Computed values

1. SrAu4Zn (No. 12): DFT-r2SCAN mean atomic volume 21.2 Å^3/atom
2. Fe3Ni4 (No. 139): DFT-r2SCAN mean atomic volume 11.2 Å^3/atom
3. Rb2NaCu2Br6 (No. 12): r²SCAN+rVV10 mean atomic volume 31.3 Å^3/atom
4. Pt7Ag (No. 225): DFT-r2SCAN mean atomic volume 15.4 Å^3/atom
5. SrNiCu2Ga4 (No. 166): DFT-r2SCAN mean atomic volume 17.1 Å^3/atom
6. Sc8Mo (No. 139): DFT-r2SCAN mean atomic volume 23.2 Å^3/atom
7. Ba2GeO2Te2 (No. 11): r²SCAN+rVV10 mean atomic volume 26.0 Å^3/atom
8. FePt8Cu2 (No. 12): DFT-r2SCAN mean atomic volume 14.5 Å^3/atom
9. CePt2Sn (No. 194): DFT-r2SCAN mean atomic volume 21.2 Å^3/atom
10. NaIn2UI6 (No. 146): r²SCAN+U mean atomic volume 45.1 Å^3/atom
11. rock-salt praseodymium nitride (No. 225): DFT-r2SCAN mean atomic volume 17.7 Å^3/atom [measured: volume = 16.73 Å³/atom (diffraction)]
12. Ce3ZnS6 (No. 36): DFT-r2SCAN mean atomic volume 24.4 Å^3/atom